Formula	Symmetry	System	Functional	Remark	Result	experiment
Sr2BiVO6(221) surface	Cmc21	-	r2SCAN	-	surface energy 0.7 J/m²	-
anatase-type ZrO2	I41/amd	-	r2SCAN0	-	calculated least direct gap 7.00 eV; density 4.82 g/cm³; energy above competing phases 48 meV/atom	ZrO2 (monoclinic, P21/c): smallest direct gap = 5.3 eV (electron energy loss spectroscopy), density = 5.7 g/cm³ (given as specific gravity)
LiSb(PO4)2(001) surface	C2/m	alternative termination	r2SCAN	may be polar	surface energy 1.0 J/m²	-
AgZn2InS4	I-4	-	HSE06	-	energy of formation -0.8 eV per atom	-
Ge17Se2	P-4m2	-	r2SCAN+rVV10	-	elongation of the equilibrium shape 1; flatness of the equilibrium shape 6.76; share of the equilibrium shape on its main form of face 79 %; mean surface energy of the equilibrium shape 0.36 J/m²; formation energy of a 5 nm particle 0.096 eV per atom	-
Ti3Os2Ir2Si	Pn-3m	-	r2SCAN	-	net moment 0.1 μB per atom	-
CuCoVO4	Cmcm	-	r2SCAN+U	the magnetic order is undecided	largest atomic moment 2.61 μB; magnetisation 0.45 T; lead of parallel spins over the best other order 0.0 meV per magnetic atom	-
InAl3N4	P-43m	-	HSE06	-	calculated band gap 3.8 eV	-